HSE06 hybrid DFT run on TaRhAl₂ [P4/mmm] finished: calculated energy band gap = 0.00 eV
HSE06 hybrid DFT run on In2PSb [Cm], (010) surface, 4.4 Å film finished: calculated energy band gap = 2.07 eV
vdW-DF-cx run on CoNi2Al4 [R-3m] finished: calculated energy band gap = 0.00 eV
r2SCAN meta-GGA run on Li2O [P42/mnm], (001) surface, 13.8 Å film finished: calculated energy band gap = 3.62 eV [expt.: bulk Li2O (Fm-3m): band gap 8.0 eV]
HSE06 hybrid DFT run on half-Heusler MgPdSb [F4̄3m] finished: calculated energy band gap = 0.00 eV
HISS run on Ag8Al [I4/mmm], (100) surface, 12.8 Å film finished: calculated energy band gap = 0.00 eV
HSE06 hybrid DFT run on HfNi2B2 [I4/mmm], (100) surface, 5.1 Å film finished: calculated energy band gap = 0.00 eV
HISS run on BaSr₈Ca₄, film with its surfaces parallel to the (100) planes, thickness t ≈ 7 Å (ordered-cell indices), Eu substitution at the outermost Ca sites finished: calculated energy band gap = 0.00 eV
HISS run on HfZrTaTe6 [Cm] finished: calculated energy band gap = 0.00 eV
HSE06 hybrid DFT run on MnAsS₄ [C2/m], 2D sheet, 1L nanosheet finished: calculated energy band gap = 0.00 eV
HSE12+SOC run on MgAg₃In₃, film with its surfaces parallel to the (0001) planes, thickness t ≈ 11 Å (ordered-cell indices), Zn substitution at the outermost In sites finished: calculated energy band gap = 0.00 eV
HSE06 hybrid DFT run on Ca₄GeTe₄Se [I4] finished: calculated energy band gap = 2.42 eV
DFT (PBEsol) run on Ta5Nb2, (101) film, about 10 Å thick ({710} on the underlying cubic axes), with Ti for the outermost Ta finished: calculated energy band gap = 0.00 eV
HSE06 hybrid DFT run on NaCaP [F-43m], (110) surface, 4.7 Å film finished: calculated energy band gap = 1.80 eV
HSE06 hybrid DFT run on MgZnIn, film with its surfaces parallel to the (112̄0) planes, ca. 9 Å thick finished: calculated energy band gap = 0.00 eV
r2SCAN+D3(BJ)-ATM run on ordered In₀.₅Ga₀.₅As₀.₅Sb₀.₅ [Cm] finished: calculated energy band gap = 0.00 eV
HSE06 hybrid DFT run on (112̄0) Ta₃W₃Mo surface [R3m], 4.5 Å thin film finished: calculated energy band gap = 0.00 eV
HISS run on (001) ordered In₀.₅GaAl₀.₅O₃ surface [C2/c], 10.4 Å thin film finished: calculated energy band gap = 4.17 eV
rev-vdW-DF2 run on ordered SnSe₁.₅Te₀.₅ [Cc] finished: calculated energy band gap = 0.00 eV
BEEF-vdW run on (010) Mg₂Cu surface [Fddd], 4.5 Å thin film finished: calculated energy band gap = 0.00 eV [expt.: bulk Mg2Cu (Fddd): band gap 0 eV (metallic, no gap)]
HSE06 hybrid DFT run on nickel phosphorus triselenide [C2/m], 2D sheet, 1L nanosheet (remark: not the ground state) finished: calculated energy band gap = 1.72 eV [expt.: bulk NiPSe3 (C2/m): optical gap 1.2 eV]
GW (G0W0@r2SCAN) run on ordered Na₀.₈₇₅Li₀.₁₂₅O [C2/m] finished: calculated energy band gap = 5.30 eV
HSE06 hybrid DFT run on CaSc₂In₃ [P4/mmm] finished: calculated energy band gap = 0.00 eV
HISS run on CsVSe3 [C2221], (110) surface, 12.9 Å film finished: calculated energy band gap = 0.00 eV